Formula & Symmetry & System & Method & Result & experiment \\
\hline
Ga2 O5 Zn2 & R3m & - & r²SCAN & formation energy from the elements -1.83 eV/atom & - \\
Nb4 Ni4 P4 Ta1 & I4/m & - & r²SCAN & average volume per atom 13.3 A^3/atom & - \\
Ba1 Bi1 In2 Sb1 & R$\bar{3}$m & start: HSE06 & G0W0 from HSE06 with spin-orbit coupling & energy margin of the topological classification (G0W0) 0.67 eV; E$_{inv}$ (G0W0, negative for inverted bands) -0.90 eV; persistent inversion energy in the single-shot GW approximation -0.67 eV & - \\
As16O41 & P1 & - & r²SCAN & formation energy from the elements -1.14 eV/atom & - \\
Au4 F1 P2 Y1 & Pmmn & - & r2SCAN+rVV10 & formation energy from the elements -0.82 eV/atom & - \\
Hf1 N4 Si2 & Pnma & - & r2SCAN+rVV10 & total magnetic moment per atom 0.00 μ_B/atom & - \\
LuScAl2O6 & Pmc21 & - & DD-r2SCANH with spin-orbit coupling & smallest vertical gap relative to the band gap E$_g$, both from DD-r2SCANH 0.20 eV & - \\
Ag3 O4 V1 & P2$_1$2$_1$2$_1$ & - & r²SCAN & average volume per atom 14.7 A^3/atom & Ag3 O4 V1 (C2/c): volume 14.58 Å³/atom (100 K, diffraction) \\
Al1 N5 Si3 & P2$_1$ & - & r²SCAN & total magnetic moment per atom 0.00 μ_B/atom & - \\
O3 Rh4 & R32 & - & r²SCAN & formation energy from the elements -0.56 eV/atom & - \\
Ga1 In1 O4 Sr1 & P2/c & - & r²SCAN & total magnetic moment per atom 0.00 μ_B/atom & - \\
PrCoH & I41/amd & - & r²SCAN & volumetric mass density 6.46 g/cm³; energy relative to competing phases 156 meV atom⁻¹; electronic DOS g(E$_F$) 0.28 per eV per atom & - \\